Computed values

| Crystal | Symmetry | Case | Functional | Result | measured |
|---|---|---|---|---|---|
| NiCu₂Zn | P4/mmm | at 8 GPa | DFT-PBEsol | theoretical band gap 0.00 eV | - |
| 4H-SiC | - | +4.5% biaxial strain in the (0001) plane, other dimensions held | DFT-PBE | lowest optical phonon at the zone centre (negative if imaginary) 189.1 cm⁻¹; mean electronic relative permittivity 7.425 | unstrained SiC (4-layer polytype, P63mc): electronic permittivity = 6.78 (along c, fit to measured refractive indices) |
| Th₃Pb₂ | P4/mbm | - | DFT-PBEsol | lowest optical phonon at the zone centre (negative if imaginary) 50.10 cm⁻¹ | - |
| cuprite Cu₂O | - | - | DFT (r2SCAN) | hole mass (harmonic mean over directions) 0.438 m_e; shear modulus (Hill average) 7.26 GPa; Young's modulus (Hill average) 21.37 GPa; elastic constant C11 141.4 GPa; elastic constant C12 121.2 GPa | hole mass = 0.58 m_e (cyclotron resonance), shear modulus = 10.3 GPa (Cu2O type, 293 K, Hill average from single-crystal elastic constants, ultrasonic pulse), Young's modulus = 30.12 GPa, C11 = 121 GPa (cuprite, simple cubic, quoted earlier experiment), C12 = 108.6 GPa (cuprite, 293 K) |
| MnNbSi₂ | P2₁ | - | DFT-PBEsol | energy of formation -0.41 eV/atom | - |
| NdV₆Co₆ | P6/mmm | - | DFT-PBE | volume 13.0 Å³/atom | - |
| V₄CN₃ | Pmmm | - | MACE-MPA-0 (machine-learned potential) | energy of formation -0.91 eV/atom | - |
| Eu₄HfAl₁₅ | R3̄m | - | PBE+U | energy of formation -0.18 eV/atom | - |